First-principles data

YSc₃B₈ (P6/mmm, No. 191), neutral point defect V(Sc), 24-atom cell, from the pure elements / rev-vdW-DF2 (remark: doubtful: it includes the strain energy of another functional's geometry) / formation enthalpy 5.33 eV
InSb, (110) facet, 9.4 Å film / HSE06 hybrid DFT / electron affinity 3.58 eV; vs experimental value: electron affinity = 4.59 eV (single crystal, (110) face, photoelectric threshold minus gap)
HPbOCl (C2/m, No. 12) / PBE0@PBE / computed minimum vertical band gap 4.458 eV
beta-Si₃N₄ (P6₃/m, No. 176), neutral point defect Liᵢ, 42-atom cell / r2SCAN meta-GGA / maximum host-atom displacement 0.060 Å
Li5CuCl6 (P3m1), neutral Li vacancy (site 3 of 5), 36-atom cell / vdW-DF / net μ_spin per cell 1 Bohr magnetons / maximum spin magnetic moment on a single atom 0.230 Bohr magnetons
TiW₂ (C2/m, No. 12), (100) facet, 7.8 Å film / DFT (PBE) / density of states within about 0.2 eV of the Fermi energy 1.167 states/eV per atom
Na₄Cl₃F (Pm3̄m, No. 221) / DFT (PBE) (remark: doubtful: the cell and its end members may not have kept one structure) / mixing energy relative to NaF and NaCl in the Fm3̄m structure 76.21 meV atom⁻¹
hexagonal TaSi₂, (0001) facet, 13.2 Å film / DFT-LDA / vacuum work function 4.33 eV; vs experimental value: TaSi2 (P6222): work function = 4.71 eV (298 K)
TiGe₂ (Immm, No. 71) / DFT (PBEsol) / mean atomic volume 15.7 A^3/atom; vs experimental value: TiGe2 (Fddd): volume = 15.97 Å³/atom (diffraction)
AlB2-type TiB₂, point defect W(Ti), 1 in 8 / PET-OMat-S (machine-learned potential) / substitution energy 2.05 eV
Cd₂HgS₂Se (P3m1, No. 156), (112̄0) facet, 8.6 Å film / DFT (PBE) / VBM depth below vacuum 5.78 eV
MgSn₃O₄ (P2₁/m, No. 11) / r2SCAN meta-GGA / computed widest band gap in the vicinity of the Fermi level 0.651 eV / computed HOMO-LUMO energy gap ΔEHL 0.651 eV
CsBiRe₂O₈ (P3̄m1, No. 164) / r2SCAN meta-GGA (remark: doubtful) / enthalpy of formation -1.55 eV/atom
ordered W₀.₄Mo₀.₆ (C2/m, No. 12), (100) facet, 6.4 Å film / DFT (PBEsol) / vacuum work function 4.24 eV
ordered In₀.₅Al₀.₅Sb (P3m1, No. 156), (112̄0) facet, 8.9 Å film / DFT (PBEsol) / VBM depth below vacuum 4.93 eV
tetragonal rutile VO₂ / DFT-LDA / density of states within about 0.2 eV of the Fermi energy 0.780 states/eV per atom